LiMnO2 in P21/c by r²SCAN+U => volume 9.2 Å³/atom [experiment: LiMnO2 (Pmmn): volume 9.23 Å³/atom (diffraction)]
Ta₄Si in No. 13 by r²SCAN => net magnetization 0.00 μ_B/atom
Sr2TiVN4 in P4mm by r²SCAN => compression modulus 132 GPa
V₄Mn₃Ga in No. 229 by r²SCAN => volume 13.8 Å³/atom
Lu₄O₅ in No. 12 by r²SCAN+rVV10 => volume 14.6 Å³/atom
Ni₅B₃ in No. 2 by r²SCAN => volume 8.4 Å³/atom
La₂TiO₅ in No. 14 by r²SCAN => heat of formation -3.65 eV/atom
ScGaO in No. 14 by r²SCAN => theoretical density 5.08 g/cc, decomposition energy ΔEd (compound minus competing phases) 98 meV/atom, cohesion energy 5.51 eV/atom, density of states at the Fermi energy 0.15 per eV per atom
Mn₃InGaAs₄ in No. 6 by r²SCAN+rVV10 => volume 19.6 Å³/atom
Ti₄Ni₃Sn₄ in No. 215 by r²SCAN => G-modulus 59 GPa, modulus of elasticity in tension 152 GPa
NbV₂O₆ in No. 63 by r²SCAN+U => theoretical density 3.83 g/cc, decomposition energy ΔEd (compound minus competing phases) 219 meV/atom
TiAg₂ in No. 164 by r²SCAN+D4 => heat of formation 0.12 eV/atom